DFT results

[DFT-r2SCAN] orthorhombic LuCrO3: mean atomic volume = 10.7 Å³ per atom
[DFT-r2SCAN] Cs3OI (space group #194): formation energy = -1.45 eV atom⁻¹
[DFT-r2SCAN] Sc2FeRh5B2 (space group #127): magnetic moment = 0.47 Bohr magnetons per atom; vs measured: saturation moment per atom 0.33 μB (ordered Ti3Co5B2 type, maximum measured value)
[DFT-r2SCAN] HfFe6Ga6 (space group #71), (0 1 1)-oriented surface: E_surf = 1.93 J/m2
[DFT-r2SCAN] Ca2AgGe2 (space group #12): formation energy = -0.61 eV atom⁻¹
[DFT-r2SCAN] ordered ZnSe0.8S0.2 (space group #82): ρ_calc = 5.08 g cm⁻³, signed distance to the hull of all other phases (positive above) = 4 meV atom⁻¹, cohesion energy = 2.91 eV atom⁻¹
[DFT-r2SCAN] D023 MnPd3, (0 0 1)-oriented surface: E_surf = 1.72 J/m2
[DFT-r2SCAN] Mn2Fe (space group #139), (0 0 1)-oriented surface: work function φ = 3.78 eV
[PBEsol+DMFT at 1200 K with a fixed double counting] YCoSn (space group Pnma), double counting: fixed, bands: pbesol, kelvin: 1200: magnetic-ion character at the poorer band edge in DMFT, set to 0 if gapless or if a wide band determines the gap = 0.00 %
[DFT-r2SCAN] ScPdSn (space group #190): ρ_calc = 7.69 g cm⁻³, signed distance to the hull of all other phases (positive above) = -37 meV atom⁻¹, cohesion energy = 4.66 eV atom⁻¹, electronic density of states at the Fermi level N(EF) = 0.33 per eV per atom
[DFT-r2SCAN] V2S3 (space group #11): mean atomic volume = 17.2 Å³ per atom
[r²SCAN+rVV10] Ba3HfNb4O15 (space group P4bm): shear modulus of elasticity = 83 GPa, E = 209 GPa
[DFT-r2SCAN] Sc2Co5AlB2 (space group #127): shear modulus of elasticity = 124 GPa, E = 303 GPa
[DFT-r2SCAN] Sr3Rh2O7 (space group #139): formation energy = -2.03 eV atom⁻¹
[the RPA on the bulk modulus (on r²SCAN's orbitals)] AlAs: B0 (RPA) = 75.7 GPa; vs measured: bulk modulus 74 GPa (X-ray diffraction in a diamond anvil cell)
[DFT-HSE06] SrBiMnFeO6 (space group #146): calculated VBM–CBM gap = 2.95 eV